{"compound": "NbRuO4", "space_group": "Cmmm", "system": "+2.4% [010] uniaxial strain, lateral dimensions fixed", "method": "DFT-PBE", "calculated bandgap [eV]": 0.00}
{"compound": "SnW3Se5Te3", "space_group": "Pm", "method": "DFT-r2SCAN", "N(E) within ~0.4 eV of EF [states/eV per atom]": 0.258}
{"compound": "Ru2CoIrSi8", "space_group": "R-3m", "method": "SevenNet-0 (machine-learned potential)", "c11 [GPa]": 150.9, "c12 [GPa]": 159.2, "c13 [GPa]": 171.1, "c33 [GPa]": 263.9, "c44 [GPa]": 16.74}
{"compound": "MoMnMg2O6", "space_group": "P2_1/c", "method": "DFT-r2SCAN", "largest local magnetic moment (spin contribution) [Bohr magnetons]": 4.410}
{"compound": "TaZr3Hf2N6", "space_group": "P3m1", "method": "DFT (LDA)", "N(E) within ~0.4 eV of EF [states/eV per atom]": 0.290}
{"compound": "GaIn3Se4", "space_group": "P3m1", "system": "under biaxial strain of +2% in the (0001) plane, other dimensions fixed", "method": "r²SCAN+D4", "effective mass of electrons [m_0]": 0.10}
{"compound": "Tl2CuAgS4", "space_group": "I-4", "method": "DFT-PBEsol", "mass per unit volume [g/cm^3]": 6.314, "average nearest-neighbor distance ⟨dNN⟩ [Å]": 2.372, "lattice constant a [Å]": 5.682, "c [Å]": 11.54, "avg. NN distance at the Tl site (4 neighbors) [Å]": 2.580}
{"compound": "WMoSe4", "space_group": "P-6m2", "system": "+2% biaxial strain in the (0001) plane, other dimensions held", "measured": "Mo0.5W0.5Se2 (monolayer, P63/mmc): optical gap 1.57 eV (monolayer, 300 K, photoluminescence)", "method": "GFN1-xTB (tight binding)", "remark": "doubtful: it relaxed to a cell whose proportions differ from the given one's by over 8%", "calculated bandgap [eV]": 0.79}
{"compound": "Ag3Cu3Sn2", "space_group": "Pm", "system": "+0.8% uniaxial strain along [001]", "method": "PET-OMat-S (machine-learned potential)", "average volume per atom [A^3/atom]": 17.1}
{"compound": "NbOCl3", "space_group": "P-421m", "system": "+3.6% uniaxial strain along [100]", "method": "rev-vdW-DF2", "strain energy [meV per atom]": 0.649, "uniaxial normal stress (compression negative) [GPa]": 0.357}
{"compound": "Al2GaInO6", "space_group": "R3", "method": "PBE0@PBE", "calculated min. direct gap [eV]": 5.480}
{"compound": "Zn2TeSe", "space_group": "R-3m", "measured": "ZnSe0.5Te0.5 (alloy, F-43m): band gap 2.12 eV", "method": "DFT (LDA)", "calculated bandgap [eV]": 0.00}
{"compound": "Ni2Co2Fe3", "space_group": "Cm", "system": "(010) in-plane biaxial strain of +1.5%", "method": "DFT-PBEsol", "average volume per atom [A^3/atom]": 11.1}
{"compound": "ZnSnSe2", "space_group": "P4/mmm", "method": "DFT (LDA)", "N(E) within ~0.2 eV of EF [states/eV per atom]": 0.464, "avg. Fermi velocity vF [10⁵ m/s]": 6.082}
{"compound": "Lu2ScNb", "space_group": "Pmm2", "system": "on the lattice of Y2ScNb", "method": "DFT (LDA)", "calculated bandgap [eV]": 0.00}
{"compound": "barium dichloride", "space_group": "Pnma", "system": "same cell size and shape as BaBr2", "method": "DFT-PBEsol", "remark": "without LO-TO splitting", "highest-frequency Γ mode without LO–TO splitting [cm-1]": 177}
{"compound": "SiGe", "space_group": "Pmma", "system": "-3% biaxial strain in the (100) plane, other dimensions held", "measured": "Si0.5Ge0.5 (diamond-type random alloy, Fd-3m): highest zone-centre phonon 490 cm⁻¹ (film, 300 K, Raman scattering)", "method": "PET-OMAD-S (machine-learned potential)", "remark": "without LO-TO splitting", "highest-frequency Γ mode without LO–TO splitting [cm-1]": 513}
{"compound": "WTiLi2O6", "space_group": "P4/m", "method": "MACE-MPA-0 (machine-learned potential)", "average volume per atom [A^3/atom]": 11.0}
{"compound": "cubic trisilicon tetranitride", "measured": "Si3N4 (P63/m): volume 10.40 Å³/atom (295 K, diffraction)", "method": "r²SCAN+D4", "average volume per atom [A^3/atom]": 8.2}
{"compound": "AgBa2Sb", "space_group": "Fm-3m", "method": "DFT-r2SCAN", "average volume per atom [A^3/atom]": 36.4}
{"compound": "Al2SeS", "space_group": "P-6m2", "system": "(0001) in-plane biaxial strain of +1.5%", "method": "r²SCAN+D3(BJ)", "calculated bandgap [eV]": 1.51}
{"compound": "NiPtSi2", "space_group": "Pmc2_1", "method": "DFT-PBE", "lattice constant a [Å]": 3.500, "unit-cell edge length b [Å]": 11.71, "c [Å]": 5.401, "mass per unit volume [g/cm^3]": 9.298, "average nearest-neighbor distance ⟨dNN⟩ [Å]": 2.357, "minimum first-shell distance around Ni [Å]": 2.329}
{"compound": "YAlO3", "space_group": "R-3c", "method": "MACE-MPA-0+D3(BJ) (machine-learned potential)", "remark": "doubtful: the cell is unstable against strain in DFT", "isotropic shear modulus μ (Hill approximation) [GPa]": 117.2, "VRH Young's modulus [GPa]": 294.6, "c11 [GPa]": 365.4, "c12 [GPa]": 165.6, "c13 [GPa]": 94.48, "c33 [GPa]": 377.0}
{"compound": "InGa3Se2S2", "space_group": "P3m1", "method": "PBE+D3(BJ)", "bulk modulus B [GPa]": 31}